{"formula": "MoCo3Al2", "sg": "P4/mmm", "xc": "hybrid DFT (HSE06)", "V/N [Å³ per atom]": 11.5}
{"formula": "Cd4SSe3", "sg": "R3m", "xc": "DFT (PBEsol)", "remark": "without LO-TO splitting", "highest optical phonon frequency at Γ [cm⁻¹]": 272}
{"formula": "CoTiO3", "sg": "R-3", "xc": "hybrid DFT (HSE06)", "magnetization M [Bohr magnetons per atom]": 0.60}
{"formula": "KCaBN2", "sg": "I-4m2", "xc": "hybrid DFT (HSE06)", "V/N [Å³ per atom]": 20.7}
{"formula": "1T-TiTe2", "sg": "P-3m1", "case": "+1% uniaxial strain along [1-100]", "xc": "HSE06+D3(BJ)", "V/N [Å³ per atom]": 24.6, "measured": "unstrained TiTe2 (P-3m1): volume = 26.76 Å³/atom (diffraction)"}
{"formula": "Sr2PbSnO6", "sg": "P21/c", "xc": "DFT (PBEsol)", "V/N [Å³ per atom]": 14.0}
{"formula": "Pd4Ag", "sg": "R-3m", "xc": "WC", "D(E) averaged from about 0.2 eV below to about 0.2 eV above E_F [states/eV per atom]": 1.631}
{"formula": "Zn4Se3Te", "sg": "P3m1", "xc": "DFT (r2SCAN)", "calculated E_g^dir [eV]": 1.040}
{"formula": "Zr3Rh6Fe2Co", "sg": "C2/m", "xc": "DFT (PBEsol)", "remark": "not the ground state", "speed of sound (longitudinal, polycrystalline) [km/s]": 5.404, "speed of sound (shear waves, polycrystal) [km/s]": 2.929, "elastic-constant Debye temperature T_D [K]": 399.7}
{"formula": "SnO2", "sg": "C2/m", "xc": "DFT (PBEsol)", "calculated E_gap [eV]": 1.31, "measured": "SnO2 (phase not stated): band gap = 3.5 eV (before swift heavy ion irradiation)"}
{"formula": "BaCuSnGe2", "sg": "I4mm", "xc": "r2SCAN+SOC", "calculated E_gap [eV]": 0.00}
{"formula": "Cd5SSe3Te", "sg": "R3m", "xc": "DFT (r2SCAN)", "harmonic mean of the directional hole effective masses [m₀]": 0.290}
{"formula": "Sr3Ti2PbO9", "sg": "P-3m1", "xc": "DFT (r2SCAN)", "remark": "doubtful", "harmonic mean of the directional hole effective masses [m₀]": 1.174}
{"formula": "Cd4ZnHgSe6", "sg": "P1", "xc": "DFT (r2SCAN)", "V/N [Å³ per atom]": 27.8}
{"formula": "TiFeMo", "sg": "Imma", "xc": "hybrid DFT (HSE06)", "V/N [Å³ per atom]": 14.2}
{"formula": "Mg2GeO4", "sg": "Imma", "xc": "rigid-ion Morse (force field)", "V/N [Å³ per atom]": 10.6, "measured": "Mg2GeO4 (Fd-3m): volume = 10.01 Å³/atom (diffraction)"}
{"formula": "TaPtCu", "sg": "P-6m2", "xc": "DFT (PBEsol)", "ρ × λ (directional average) [10⁻¹⁶ Ω m²]": 8.212, "basal-plane resistivity scaling figure of merit (ρ_0λ) [10⁻¹⁶ Ω m²]": 10.10, "out-of-plane (c-axis) ρλ product [10⁻¹⁶ Ω m²]": 5.975, "Poisson's ratio (Voigt–Reuss–Hill average)": 0.341, "speed of sound (longitudinal, polycrystalline) [km/s]": 4.643, "speed of sound (shear waves, polycrystal) [km/s]": 2.278}
{"formula": "4H(a)-TaSe2", "case": "-3% biaxial strain in the (0001) plane, other dimensions held", "xc": "HSE06+D3(BJ)", "calculated E_gap [eV]": 0.00, "measured": "unstrained TaSe2 (2H, P63/mmc): band gap = 0 eV (a metal, no gap)"}
{"formula": "Cs2TeCl4I2", "sg": "I4/mmm", "case": "at 3 GPa", "xc": "DFT (r2SCAN)", "ΔV/V_0 [%]": -14.42}
{"formula": "ZrIr2Cu", "sg": "P4/mmm", "xc": "BEEF-vdW", "basal-plane resistivity scaling figure of merit (ρ_0λ) [10⁻¹⁶ Ω m²]": 8.833, "out-of-plane (c-axis) ρλ product [10⁻¹⁶ Ω m²]": 21.93}
{"formula": "InSb3N2As2", "sg": "P3m1", "xc": "PET-MAD-S 1.6 (machine-learned potential)", "heat of formation [eV atom⁻¹]": 0.37}
{"formula": "Zn3STe2", "sg": "Cmc21", "xc": "Stillinger-Weber (force field)", "remark": "without LO-TO splitting", "highest optical phonon frequency at Γ [cm⁻¹]": 432}
{"formula": "K2MgC2O6", "sg": "R-3m", "xc": "HSE06+BSE", "E_b^exc of the direct-exciton ground state [eV]": 2.638, "refractive index at λ = 589 nm from the Bethe–Salpeter equation": 1.648}
{"formula": "LiLa2RuO6", "sg": "C2/m", "xc": "hybrid DFT (HSE06)", "remark": "not the ground state", "heat of formation [eV atom⁻¹]": -2.54}
{"formula": "K2NaAu3C6", "sg": "C2/m", "xc": "EV93", "calculated E_gap [eV]": 2.07}
{"formula": "InAl3As4", "sg": "P3m1", "xc": "HISS", "V/N [Å³ per atom]": 23.9}
{"formula": "HgZnSe2", "sg": "Pmc21", "xc": "PET-OMat-S (machine-learned potential)", "remark": "without LO-TO splitting", "highest optical phonon frequency at Γ [cm⁻¹]": 201}
{"formula": "La2Y2O4TeSe", "sg": "Amm2", "case": "+1% biaxial strain in the (001) plane", "xc": "DFT (PBEsol)", "lowest zone-center optical phonon frequency (negative if imaginary) [cm⁻¹]": 54.79, "average high-frequency dielectric constant": 6.744, "static refractive index n(0) averaged over directions": 2.597}
{"formula": "CsBr", "sg": "R3m", "xc": "DFT (PBEsol)", "Hill shear modulus [GPa]": 5.19, "polycrystalline Young's modulus (Hill) [GPa]": 13.66, "energy relative to the CsCl-type phase [meV per atom]": 11.88, "Poisson's ratio (Voigt–Reuss–Hill average)": 0.316, "speed of sound (longitudinal, polycrystalline) [km/s]": 2.248, "measured": "CsBr (CsCl structure, Pm-3m): Young's modulus = 22.39 GPa (polycrystal, 298 K, Voigt-Reuss-Hill average of single-crystal constants, from single-crystal elastic constants), longitudinal speed of sound = 2.464 km/s (polycrystal, derived from elastic constants and density, VRH average); CsBr (Pm-3m): shear modulus = 8.6 GPa, Poisson's ratio = 0.257 (polycrystal, 300 K, Hill average computed from single-crystal elastic constants)"}
{"formula": "Sn3SeTe2", "sg": "P-3m1", "xc": "hybrid DFT (HSE06)", "calculated E_gap [eV]": 0.00}
{"formula": "CaGeN2", "sg": "I-42d", "xc": "DFT (PBEsol)", "remark": "without LO-TO splitting", "highest optical phonon frequency at Γ [cm⁻¹]": 760}
{"formula": "BaCa2S3", "sg": "Immm", "xc": "PET-OMAD-S (machine-learned potential)", "remark": "without LO-TO splitting", "highest optical phonon frequency at Γ [cm⁻¹]": 305}